Simulation summary

tetragonal In2AlAs3 (indium aluminum arsenide) [#119], (100) face, 4.2-Å-thick slab by PBEsol → calculated Eg^dir 1.546 eV
NiAs-type MgTe [P63/mmc], (10-10) surface, 18.1 Å film by HSE06 → calculated Eg^dir 2.081 eV [experiment: bulk MgTe (zincblende, F-43m): band gap 3.4 eV (direct, low temperature)]
trigonal ordered Cd0.5Zn0.5S [#156], (11-20) face, 5.9-Å-thick slab by PBEsol → calculated Eg^dir 2.265 eV
wurtzite ZnSe [P63mc], (11-20) surface, 8.1 Å film by LDA → calculated Eg^dir 2.186 eV [experiment: bulk ZnSe (wurtzite, P63mc): band gap 2.8 eV]
monoclinic RbBSe3 [#14], (001) face, 5.9-Å-thick slab by PBEsol → calculated Eg^dir 1.639 eV
tetragonal Na4H3F [#123] by HSE06@PBE → calculated Eg^dir 5.879 eV
hexagonal boron arsenide (BAs) [#194], sheet, 2-layer slab by HSE06 → calculated Eg^dir 0.702 eV [experiment: bulk BAs (F-43m): smallest direct gap 4.12 eV (298 K, ellipsometry)]
beta-Si3N4 [P63/m] by PBE+D3(BJ) → calculated Eg^dir 4.428 eV [experiment: Si3N4 (c (cubic), Fd-3m): band gap 4.8 eV]
cubic rubidium fluoride (RbF) [#225], (001) face, 13.7-Å-thick slab by HSE06@PBE → calculated Eg^dir 6.948 eV [experiment: bulk RbF (rock salt, Fm-3m): band gap 10.3 eV (mostly low-temperature values)]
paraguanajuatite (bismuth selenide) by HSE06 → calculated Eg^dir 0.577 eV [experiment: band gap 0.3 eV (quintuple-layer structure, ARPES)]
cesium tin(IV) iodide double perovskite, (111) face, 7.0-Å-thick slab by PBE0@PBE → calculated Eg^dir 2.195 eV
M'-type yttrium tantalate, (010) face, 16.3-Å-thick slab by PBE → calculated Eg^dir 4.256 eV [experiment: bulk YTaO4 (C2/c): band gap 5.0 eV (transmittance)]
monoclinic RuAs4 (ruthenium arsenide) [#14], (010) face, 10.2-Å-thick slab by r2SCAN+rVV10 → calculated Eg^dir 0.313 eV
rhombohedral ordered Mg0.5Zn0.5O [#160] by PBE0@PBE → calculated Eg^dir 4.186 eV [experiment: Mg0.5Zn0.5O (alloy, P63mc): band gap 4.5 eV (film)]
monoclinic ordered Sb2S1.5Te1.5 [#8], sheet, 2-layer slab by r2SCAN+D3(BJ) → calculated Eg^dir 0.461 eV
trigonal GaAl2PAs2 [#156], (11-20) face, 4.0-Å-thick slab by HSE06@PBE → calculated Eg^dir 2.749 eV
monoclinic YInScAlN4 [#8], (010) face, 8.8-Å-thick slab by LDA → calculated Eg^dir 1.278 eV
AlTaN2O [Cc], (010) surface, 9.2 Å film by vdW-DF-cx → calculated Eg^dir 1.453 eV
rhombohedral gallium(II) sulfide (GaS) [#166], sheet, 4-layer slab by HSE06 → calculated Eg^dir 2.645 eV [experiment: GaS (3-layer polytype, R-3m): band gap 2.55 eV (film, room-temperature photoluminescence)]
B3 aluminum antimonide, (110) face, 15.4-Å-thick slab by HSE06@PBE → calculated Eg^dir 1.871 eV [experiment: bulk AlSb (F-43m): smallest direct gap 2.22 eV (300 K)]
β-sodium borohydride [#137], (001) face, 5.8-Å-thick slab by LDA → calculated Eg^dir 6.130 eV
rhombohedral cadmium chloride (CdCl2) [#166], sheet, 3-layer slab by HSE06 → calculated Eg^dir 5.136 eV [experiment: bulk CdCl2 (R-3m): band gap 6.4 eV (single crystal, near-normal-incidence reflectance)]
diamond-cubic germanium [#227], (001) face, H-capped slab of thickness 4.3 Å by PBE → calculated Eg^dir 2.046 eV
monoclinic Si2GeN4 [#11], (010) face, 7.5-Å-thick slab by HSE06 → calculated Eg^dir 2.062 eV